DFT results

Task: estimate the MACE-MPA-0 (machine-learned potential) result for orthorhombic AgPd<sub>7</sub>Al (space group #44).
Answer: volume per atom 15.5 Å³ per atom

Q: What does HSE06 give for the (001) surface of KMnO4 (space group Pnma) (7.4 Å film)?
A: The computed band-gap energy is 3.62 eV.

Q: What does MS-B86bl give for a two-dimensional (2D) nanosheet of triclinic Ti<sub>2</sub>PdS<sub>6</sub> (space group #2) (1L nanosheet)?
A: The electron affinity is 5.08 eV.

Q: What does r²SCAN give for a (0001)-oriented trigonal RuIr<sub>2</sub>Si<sub>2</sub> surface (space group #164) (film thickness 10.2 Å)?
A: The mean NN distance is 2.400 angstrom, the film thickness t from the outermost nuclear positions is 8.230 angstrom and the shortest nearest-neighbor distance is 2.377 angstrom.

Q: What does SevenNet-l3i5 (machine-learned potential) give for a (110)-oriented orthorhombic YSc<sub>2</sub>InN<sub>4</sub> surface (space group #74) (film thickness 9.2 Å)?
A: The surface formation energy is 0.85 J/m².

Q: What does r²SCAN give for a substitutional As impurity at the Te site (AsTe) (next to 1 Au and 2 Sb) in monoclinic BaAuSbTe<sub>3</sub> (space group #11) (on 1 of 12 sublattice sites)?
A: The substitution energy is 0.63 eV.

Q: What does optB88-vdW give for a (100)-oriented orthorhombic Ba<sub>3</sub>Sr<sub>2</sub>Ca surface (space group #65) (film thickness 9.9 Å)?
A: The computed band-gap energy is 0.00 eV.

Task: estimate the r²SCAN result for tetragonal Sr<sub>2</sub>AgPd<sub>3</sub>Al<sub>4</sub> (space group #115).
Answer: volume per atom 20.5 Å³ per atom

Task: estimate the r2SCAN+D3(BJ)+SOC result for a (110)-oriented cubic MgZrPtPd surface (space group #216) (film thickness 11.4 Å).
Answer: computed band-gap energy 0.00 eV

Q: What does PBEsol give for a (010)-oriented rhombohedral Hg<sub>2</sub>Zn<sub>3</sub>Se<sub>4</sub>Te surface (space group #160) (film thickness 6.3 Å)?
A: The ionisation energy is 5.41 eV.

Q: What does MACE-MPA-0 (machine-learned potential) give for monoclinic In<sub>3</sub>Au<sub>2</sub>Sb<sub>5</sub> (space group #12)?
A: The volume per atom is 27.0 Å³ per atom.

Q: What does WC give for Au substituting for Cr in L12 CrPt3 (space group Pm-3m) (25% Au)?
A: The DOS near E<sub>F</sub> (about ±0.4 eV) is 1.144 states/eV per atom, the spin polarization near the Fermi level is 45.00 %, the total spin moment per cell is 6.899 μ_B and the highest spin moment of any atom is 2.373 μ_B.

Task: estimate the HSEsol result for a (101)-oriented tetragonal Ba<sub>3</sub>Mg<sub>2</sub>Zn surface (space group #123) (film thickness 11.7 Å).
Answer: computed band-gap energy 0.00 eV

Task: estimate the r²SCAN result for VHf2Se6 (space group P-31m).
Answer: computed band-gap energy 0.00 eV

Task: estimate the PBEsol result for Ca2Pd2AsP (space group Cm).
Answer: DOS near E<sub>F</sub> (about ±0.4 eV) 0.444 states/eV per atom and mixing energy relative to CaPdAs and CaPdP in the P-6m2 structure 1.596 meV/atom

Q: What does r2SCAN+rVV10 give for a substitutional Ge dopant (GeC) in rhombohedral graphite (C) (space group #166) (on 1 of 64 sublattice sites)?
A: The substitution energy is 5.97 eV.

Task: estimate the PBEsol result for a substitutional Sc impurity at the Nd site (ScNd) in NaCl-type NdP (on 1 of 16 sublattice sites).
Answer: lattice parameter a 5.735 angstrom, mean dopant-site bond length (CN = 6) 2.781 angstrom and relative change in volume per atom -2.071 %

Q: What does PBEsol give for a (110)-oriented cubic RuPtZnAl surface (space group #216) (film thickness 12.7 Å) (remark: doubtful)?
A: The DOS near E<sub>F</sub> (about ±0.2 eV) is 0.543 states/eV per atom.

Task: estimate the PBEsol result for cubic YRhCd<sub>4</sub> (space group #216).
Answer: crystal density 8.981 g/cm^3, mean NN distance 2.905 angstrom, lattice parameter a 7.799 angstrom and average distance between Cd and its 6 nearest neighbours 2.757 angstrom

Task: estimate the HSE06+D3(BJ) result for a neutral Se monovacancy (VSe) in monoclinic SbSeCl (space group #11) (supercell of 24 atoms).
Answer: computed width of the largest electronic gap close to E<sub>F</sub> 1.784 eV and computed HOMO-LUMO gap 1.784 eV

Task: estimate the PBEsol result for tetragonal SrCaZn<sub>2</sub>Cl<sub>8</sub> (space group #82).
Answer: incompressibility 40 GPa

Q: What does LDA give for trigonal PtSeTe (space group #156)?
A: The DOS near E<sub>F</sub> (about ±0.4 eV) is 0.346 states/eV per atom.

Q: What does r2SCAN+D3(BJ) give for a substitutional Si impurity at the Al site (SiAl) (5-fold site) in monoclinic Y<sub>3</sub>Ag<sub>3</sub>Al<sub>8</sub> (space group #12) (on 1 of 16 sublattice sites)?
A: The DOS near E<sub>F</sub> (about ±0.4 eV) is 0.352 states/eV per atom.

Task: estimate the LDA result for a (001)-oriented tetragonal Ti<sub>2</sub>Ge surface (space group #139) (film thickness 14.3 Å).
Answer: DOS near E<sub>F</sub> (about ±0.2 eV) 1.212 states/eV per atom

Q: What does r2SCAN+SOC give for a substitutional W impurity at the vanadium site (W<sub>V</sub>) in tetragonal VIr<sub>6</sub>Rh (space group #123) (on 1 of 4 sublattice sites) (remark: doubtful: it includes the strain energy of another functional's geometry)?
A: The substitution energy is 0.75 eV.

Task: estimate the HSE06 result for palmierite-type Ba<sub>3</sub>Nb<sub>2</sub>O<sub>8</sub> (space group #166).
Answer: lattice parameter a 6.092 angstrom, c 21.19 angstrom, crystal density 5.309 g/cm^3, mean NN distance 2.019 angstrom and average distance between Ba and its 4 nearest neighbours 2.717 angstrom
Measurements on it find a = 6.048, c = 21.289 Å (diffraction).

Q: What does LDA give for the (11-20) surface of Au3Cu (space group R-3m) (5.7 Å film) (remark: doubtful)?
A: The DOS near E<sub>F</sub> (about ±0.2 eV) is 0.292 states/eV per atom.

Q: What does MS-B86bl give for a substitutional Pt impurity at the Ir site (PtIr) in tetragonal Mg<sub>3</sub>ZrIr<sub>4</sub> (space group #123) (on 1 of 16 sublattice sites)?
A: The DOS near E<sub>F</sub> (about ±0.4 eV) is 0.374 states/eV per atom.

Q: What does r²SCAN give for a neutral Sc monovacancy (VSc) in hexagonal ScRuGa (space group #189) (supercell size: 27 atoms, reference: pure elements)?
A: The energy of formation is 3.52 eV.

Task: estimate the HSE06 result for a neutral S vacancy (site 2 of 5) in Pb7S5SeTe (space group Imm2) (28-atom cell).
Answer: computed HOMO-LUMO gap 0.150 eV

Task: estimate the PET-OMAD-S (machine-learned potential) result for a substitutional Zr impurity at the Y site (ZrY) (next to 12 Si) in hexagonal Y<sub>2</sub>RhSi<sub>3</sub> (space group #194) (on 1 of 8 sublattice sites).
Answer: substitution energy 0.34 eV

Task: estimate the PBEsol result for a substitutional Br impurity at the Cl site (BrCl) in monoclinic CdC<sub>4</sub>N<sub>2</sub>H<sub>4</sub>Cl<sub>2</sub> (space group #12) (on 1 of 4 sublattice sites).
Answer: substitution energy 0.24 eV